DFT results

We ran DFT-LDA on the Ti-Au-In compound Ti$_{3}$Au$_{2}$In [P4/mmm] (remark: doubtful: it includes the strain energy of another functional's geometry) and found that its formation energy is -0.36 eV per atom.

We ran DFT-LDA on MgZnO2 [I-42d] and found that its mean electron effective mass is 0.27 electron masses.

When Hf$_{4}$S$_{6}$Se$_{4}$Sn [P3m1] (pressure: 0.5 GPa) is calculated with GLLB-SC, the calculated smallest direct gap is 2.042 eV.

When anhydrous copper nitroprusside (C$_{5}$CuFeN$_{6}$O) is calculated with DFT (r2SCAN), the calculated band gap is 1.78 eV.

We ran DFT (PBEsol) on C$_{2}$Ge$_{3}$Pb$_{2}$Si$_{3}$ [R3m] and found that its formation energy is 0.50 eV per atom.

When C$_{34}$H$_{16}$ [P2$_{1}$/c] ((001) plane strained biaxially by -1.5%) is calculated with rVV10, the mean electron effective mass is 1.19 electron masses.

We ran vdW-DF-cx on Li2Sn3SiTe6 [C2/m] and found that its density of states within about 0.4 eV of the Fermi level is 0.374 states/eV per atom.

We ran DFT-LDA on tetragonal PtS and found that its lowest optical phonon at the zone centre (negative if imaginary) is 103.0 cm⁻¹.

In the lab, C16H15 (P-1) shows a = 8.157, b = 8.816, c = 9.173 Å (single crystal, 100 K, single-crystal X-ray diffraction, on the paper's own axes). When C$_{16}$H$_{15}$ [P$\bar{1}$] (pressure: 1.5 GPa) is calculated with r²SCAN+D3(BJ), the lattice constant a is 8.191 Å, the lattice constant b is 7.636 Å, the lattice constant c is 8.643 Å, the density is 1.418 g/cm³, the mean distance to the nearest neighbour is 1.157 Å and the shortest distance from C to its first shell of neighbours is 1.081 Å.

When PbTi4O9 [C2] is calculated with DFT (PBEsol), the transverse speed of sound in a polycrystal is 1.957 km/s and the elastic Debye temperature is 276.9 K.

When manganese cobalt boride (MnCoB$_{2}$) [Pmc2$_{1}$] (pressure: 6 GPa) is calculated with DFT (PBEsol), the density of states within about 0.2 eV of the Fermi level is 0.661 states/eV per atom, the spin polarisation near the Fermi level is -33.49 %, the largest spin moment on one atom is 1.568 μB, the magnetocrystalline anisotropy (positive for an easy axis) is 0.001 meV/atom, the magnetocrystalline anisotropy per volume (positive for an easy axis) is 0.017 MJ/m³ and the orbital moment of the most magnetic element is 0.009 μB.

We ran DFT (PBEsol) on Fe7Rh3PdNi3 [P4mm] and found that its density of states within about 0.4 eV of the Fermi level is 1.067 states/eV per atom, its spin polarisation near the Fermi level is -13.48 % and its largest spin moment on one atom is 2.790 μB.